tetragonal La6ZnSiC2 in P4/mmm by PBE+D3 -> DOS near E_F (about ±0.2 eV) 0.941 states/eV per atom
monoclinic ordered Zr0.5Ti0.5Si0.5Ge0.5 in Pm, at 3 GPa by PBE -> DOS near E_F (about ±0.2 eV) 0.263 states/eV per atom
HfPtS2Te2, 2D form, +1.5% uniaxial strain along a shortest lattice vector by PBE (remark: doubtful) -> DOS near E_F (about ±0.2 eV) 0.295 states/eV per atom
ScZn2Ge2 in I4/mmm by WC -> DOS near E_F (about ±0.2 eV) 0.328 states/eV per atom
WSe3 in Pm-3m by rVV10 -> DOS near E_F (about ±0.2 eV) 0.764 states/eV per atom, mean Fermi speed 5.534 10⁵ m/s
bcc elemental tantalum by LDA -> DOS near E_F (about ±0.2 eV) 1.289 states/eV per atom, mean Fermi speed 6.310 10⁵ m/s, arithmetic mean of the Voigt and Reuss shear moduli 64.95 GPa, Hill-averaged Young's modulus 177.2 GPa, C11 299.9 GPa, C12 175.9 GPa; vs measured: shear modulus 68.7 GPa (single crystal, resonant ultrasound spectroscopy), Young's modulus 190 GPa (bcc, 293 K), C11 260.23 GPa (cubic, single crystal, 298 K), C12 157 GPa (bcc, single crystal, 300 K, adiabatic)
hexagonal ordered Ti2In0.5Al0.5O in P-6m2 by PBE -> DOS near E_F (about ±0.2 eV) 0.657 states/eV per atom
tetragonal W4CrN5 in I4/m, at 3 GPa by r2SCAN -> DOS near E_F (about ±0.2 eV) 0.237 states/eV per atom, max. atomic spin moment m_s 2.947 Bohr magnetons
orthorhombic ordered Hf0.5Ti0.5Si0.5Ge0.5 in Pmm2, at 8 GPa by PBEsol -> DOS near E_F (about ±0.2 eV) 0.511 states/eV per atom
tantalum(IV) selenide, 2D form by PBEsol -> DOS near E_F (about ±0.2 eV) 0.605 states/eV per atom, mean in-plane stiffness (2D Young's modulus) 80.74 N/m
orthorhombic AuPAsI in Pmm2 by RPBE -> DOS near E_F (about ±0.2 eV) 0.461 states/eV per atom, mean Fermi speed 7.340 10⁵ m/s
hexagonal TbYAl4 in P6/mmm, -2.4% biaxial strain in the (11-20) plane by PBEsol -> DOS near E_F (about ±0.2 eV) 1.524 states/eV per atom, spin polarisation near the Fermi level -73.55 %, max. atomic spin moment m_s 5.970 Bohr magnetons, strain energy per atom 11.63 meV per atom, mean biaxial stress (tension positive) -4.383 GPa
In2BSb3 in I-4m2 by PBEsol -> DOS near E_F (about ±0.2 eV) 0.143 states/eV per atom, arithmetic mean of the Voigt and Reuss shear moduli 22.61 GPa, Hill-averaged Young's modulus 59.57 GPa, C11 79.50 GPa, C12 37.96 GPa, C13 41.95 GPa
bct indium metal by PBE+rVV10L -> DOS near E_F (about ±0.2 eV) 0.439 states/eV per atom, mean Fermi speed 15.35 10⁵ m/s
tetragonal LiSnO3 in P4mm by PBE -> DOS near E_F (about ±0.2 eV) 0.702 states/eV per atom
tetragonal Sb2S2Te in I4/mmm, at 1 GPa by PBE (remark: doubtful) -> DOS near E_F (about ±0.2 eV) 0.137 states/eV per atom
orthorhombic PdAuSn8 in C222, +1.5% biaxial strain in the (001) plane by LAK -> DOS near E_F (about ±0.2 eV) 0.390 states/eV per atom
trigonal TiAgAl2 in P3m1 by PBE -> DOS near E_F (about ±0.2 eV) 0.946 states/eV per atom, Drude plasma energy ħω_p averaged over directions 3.632 eV, ω_p (basal plane) 3.794 eV, bulk resistivity × MFP, directional mean 11.40 10⁻¹⁶ Ω m², basal-plane ρλ 10.10 10⁻¹⁶ Ω m², ρλ along the c-axis 15.32 10⁻¹⁶ Ω m²
cubic CsKMoF6 in F-43m by PBE -> DOS near E_F (about ±0.2 eV) 0.819 states/eV per atom, spin polarisation near the Fermi level 100 %, max. atomic spin moment m_s 1.290 Bohr magnetons
LiLaAg2 in P4/mmm, -1.6% uniaxial strain along [110] by rSCAN -> DOS near E_F (about ±0.2 eV) 0.647 states/eV per atom, mean Fermi speed 5.309 10⁵ m/s, strain energy per atom 0.466 meV per atom, uniaxial stress (tension positive) -0.384 GPa
orthorhombic Hf4CN3 in Cmmm, +3% biaxial strain in the (100) plane by TPSS -> DOS near E_F (about ±0.2 eV) 0.269 states/eV per atom
Cd3B2Sn3C2 in P-6m2, +0.8% biaxial strain in the (0001) plane by PBE (remark: doubtful) -> DOS near E_F (about ±0.2 eV) 0.235 states/eV per atom
WTaTe4, 2D form by PBEsol -> DOS near E_F (about ±0.2 eV) 0.257 states/eV per atom
monoclinic SnPtS2Se2 in C2/m by optB88-vdW -> DOS near E_F (about ±0.2 eV) 0.060 states/eV per atom